{"formula": "silver cobalt fluoride AgCoF₃", "sg": "R3̄, rhombohedral", "case": "start: HSE06", "xc": "spin-polarised G₀W₀@HSE06 (with PBE+U's spin-orbit coupling added)", "HSE06+G0W0 band gap with spin-orbit coupling [eV]": 4.36, "conduction band edge spin splitting (HSE06+G0W0 with SOC) [eV]": 0.13, "offset of the lowest unoccupied d level above the conduction band edge from HSE06-based G₀W₀ including spin-orbit coupling [eV]": 2.70}
{"formula": "SrCa2WO6", "sg": "Pc", "xc": "r²SCAN", "density [g cm⁻³]": 5.56, "E_hull (compound itself excluded from the hull) [meV per atom]": 11, "cohesive energy (E_coh) [eV per atom]": 6.15}
{"formula": "Na5Co2S4Br", "sg": "I4mm", "xc": "r²SCAN", "magnetic moment per atom [μ_B/atom]": 0.00}
{"formula": "lanthanum mercury fluoride LaHg₂F₇", "sg": "Imm2, orthorhombic", "xc": "r²SCAN", "density [g cm⁻³]": 8.18, "cohesive energy (E_coh) [eV per atom]": 3.80}
{"formula": "LuVCo2Sb2", "sg": "R3m", "xc": "LDA", "density [g cm⁻³]": 9.56}
{"formula": "HfTaVO6", "sg": "P42nm", "xc": "GGA-PBE", "calculated energy gap [eV]": 0.00}
{"formula": "KFeF4", "sg": "Pmm2", "xc": "GGA-PBE", "site magnetic moment (max.) [μ_B]": 3.74, "volume magnetization μ0M [T]": 0.20, "spin polarization ratio at the Fermi energy (absolute value) [%]": 48, "energy gain of the FM state over the most stable alternative spin configuration [meV per magnetic atom]": -123}
{"formula": "lithium tin silicide Li₉Sn₂Si", "sg": "Pm, monoclinic", "xc": "the RPA on formation and cohesion (on PBEsol's orbitals)", "E_coh (RPA) [eV per atom]": 2.34}
{"formula": "strontium mercury sulfide Sr₄HgS₅", "sg": "C2/m, monoclinic", "case": "no spin", "xc": "r²SCAN", "calculated min. direct gap [eV]": 3.26}
{"formula": "K₂Tl₄(CO₃)₃", "sg": "Cm, monoclinic", "xc": "DD-RSH-CAM with spin-orbit coupling", "calculated minimum direct energy gap less the fundamental gap with the dielectric-dependent range-separated hybrid DD-RSH-CAM [eV]": 0.13}
{"formula": "Gd₆AuBi₂ intermetallic", "sg": "P6̄2m, hexagonal", "xc": "r²SCAN", "modulus of rigidity [GPa]": 31, "E [GPa]": 80}
{"formula": "cobalt iron oxide CoFe₅O₈", "sg": "R3̄m, rhombohedral", "xc": "r²SCAN", "site magnetic moment (max.) [μ_B]": 3.71, "volume magnetization μ0M [T]": 0.56, "spin polarization ratio at the Fermi energy (absolute value) [%]": 100, "energy gain of the FM state over the most stable alternative spin configuration [meV per magnetic atom]": -273}
{"formula": "manganese iron phosphide MnFe₂P₆", "sg": "Pnnm, orthorhombic", "xc": "GGA-PBE", "V/N [Å3/atom]": 12.9}
{"formula": "PN4H8I", "sg": "P4/nbm", "xc": "r²SCAN+D4", "V/N [Å3/atom]": 12.2, "measured": "volume = 12.34 Å³/atom (diffraction)"}
{"formula": "LuThTeBr₅", "sg": "Pm, monoclinic", "xc": "rev-vdW-DF2", "magnetic moment per atom [μ_B/atom]": 0.00}
{"formula": "calcium cadmium fluoride CaCdF₄", "sg": "R3̄m, rhombohedral", "xc": "HSE", "calculated energy gap [eV]": 6.11}
{"formula": "lithium nickel cobalt fluoride LiNiCoF₅", "sg": "C2/c, monoclinic", "xc": "r²SCAN+U", "magnetic moment per atom [μ_B/atom]": 0.00}
{"formula": "calcium cobalt oxide Ca₄Co₃O₉", "sg": "P1, triclinic", "xc": "r²SCAN+U", "ΔEf [eV per atom]": -2.20}
{"formula": "ZnCo7O8", "sg": "P3m1", "xc": "r²SCAN+U", "magnetic moment per atom [μ_B/atom]": 0.19}
{"formula": "CsBaCrF6", "sg": "P3m1", "xc": "r²SCAN+U", "V/N [Å3/atom]": 15.7}
{"formula": "calcium manganese nitride CaMn₂N₂", "sg": "I4/mmm, tetragonal", "xc": "r²SCAN", "calculated energy gap [eV]": 0.37}
{"formula": "scandium osmium silicide Sc₄Os₇Si₆", "sg": "Im3̄m, cubic", "xc": "r²SCAN", "ΔEf [eV per atom]": -0.67}
{"formula": "S₈O", "sg": "P1̄, triclinic", "xc": "r²SCAN+D4", "V/N [Å3/atom]": 24.8, "measured": "S8O (Pca21): volume = 23.66 Å³/atom (diffraction)"}
{"formula": "W", "xc": "GGA-PBE", "ΔEf [eV per atom]": 0.00}